Fe3Sn (space group P63/mmc, hexagonal) was studied in OFR2, where its average DOS within approximately ±0.4 eV of the Fermi level equals 0.603 states/eV per atom, its near-E_F spin polarization equals -11.38 % and its largest local magnetic moment (spin contribution) equals 2.346 μ_B. In experiments on it, the ordered moment is 2.2 μB (for Fe, saturation magnetisation). an AcScTeO6(11-20) slab (space group P312, trigonal) (film thickness 10.7 Å) was studied in HISS, where its E_vac − E_VBM equals 8.2 eV. The (100) surface of Pb4SnS5 (space group I4/m) (4.6 Å film) was studied in HISS+SOC, where its electron affinity (EA) equals 4.0 eV. The (11-20) surface of BeZn3Se4 (space group R3m) (7.8 Å film) was studied in HSE06, where its computed E_gap equals 3.2 eV. Within r²SCAN, a zirconium substitutional on vanadium (next to 8 V) in V7Co (space group Im-3m, cubic) (1 of 28 replaced) is found to have an average DOS within approximately ±0.4 eV of the Fermi level of 1.252 states/eV per atom. Li4V4Os4Sn3Pb (space group P-43m) was studied in PBEsol, where its V/N equals 15 Å³/atom. Within PBEsol, the (10-11) surface of MgZn2N2 (space group P-3m1) (12.8 Å film) is found to have a computed E_gap of 0.3 eV. YTaGe (space group P4/nmm, tetragonal) was studied in r²SCAN, where its computed E_gap equals 0.0 eV. Within LDA, an antimony substitutional on selenium in a sheet of Nb2WS4Se2 (1 of 8 replaced) (remark: doubtful: it includes the strain energy of another functional's geometry) is found to have a substitution energy E_sub of 1.6 eV. Ta2NiSi2 (space group C2/m, monoclinic) was studied in r²SCAN, where its formation energy per atom equals -0.7 eV/atom. Within vdW-DF2, a neutral palladium-on-iron antisite defect in WFePd6 (space group P4/mmm, tetragonal) (32-atom supercell, referenced to the pure elements) (remark: doubtful: it includes the strain energy of another functional's geometry) is found to have an energy of formation of -0.1 eV. YCuMoWO8 (space group P1, triclinic) was studied in PBEsol (remark: doubtful: two programs disagree under PBEsol), where its reflectance R at λ = 589 nm equals 17.99 % and its k at 589 nm equals 0.778. The (11-20) surface of Sc2BiS (space group R-3m) (3.8 Å film) was studied in r²SCAN, where its nearest-neighbor distance averaged over all atoms equals 2.570 Å, its film thickness measured between the outermost atomic centers equals 3.246 Å and its closest atom–atom distance equals 2.467 Å. Within PBEsol, RhPtNi2 (space group I-4m2) (remark: without LO-TO splitting) is found to have a top zone-centre optical mode of 252 cm-1. Within SCAN+rVV10, a neutral chromium monovacancy in chromium diarsenide (space group Pnn2, orthorhombic) (36-atom supercell) (remark: doubtful: the moment doesn't fit the electron count, so bands are partly filled on this k-mesh) is found to have a cell spin magnetic moment of 2.149 μ_B and a largest local magnetic moment (spin contribution) of 2.788 μ_B. Within r²SCAN, F substituting for O (next to 3 Hf) in PbHfO3 (space group P-1) (1 in 18) is found to have a substitution energy E_sub of 0.9 eV. An arsenic substitutional on nickel in Ti2Ni (space group Fd-3m, cubic) (1 of 8 replaced) was studied in rev-vdW-DF2, where its average DOS within approximately ±0.4 eV of the Fermi level equals 1.399 states/eV per atom. Within r2SCAN-L, V3B2 (space group P4/mbm, tetragonal) is found to have an average DOS within approximately ±0.4 eV of the Fermi level of 0.395 states/eV per atom. Within AM05, a nitrogen substitutional on oxygen (5-fold site) in La2FeAlO6 (space group C2/m, monoclinic) (16.7% N doping) is found to have a cell spin magnetic moment of 3.938 μ_B and a largest local magnetic moment (spin contribution) of 2.915 μ_B. Within r²SCAN, Au4In3SbO8 (space group R-3m, rhombohedral) is found to have a formation energy per atom of -1.1 eV/atom. Within PET-OMat-S (machine-learned potential), a Nb3CrAl2C2(11-20) slab (space group P3m1, trigonal) (film thickness 6.1 Å) is found to have a surface formation energy of 2.4 J m⁻². Within PET-OMat-S (machine-learned potential), a neutral tungsten monovacancy (next to 2 Nb and 6 W) in NbW5Mo2 (space group C2/m, monoclinic) (24-atom supercell, referenced to the pure elements) is found to have an energy of formation of 3.7 eV. Within HSE06, Ca4Cu3NiSi8 (space group C2/m, monoclinic) is found to have a formation energy per atom of -0.3 eV/atom. Within OFR2, Ir3Ni4 (space group I4/mmm, tetragonal) is found to have an average DOS within approximately ±0.4 eV of the Fermi level of 1.517 states/eV per atom.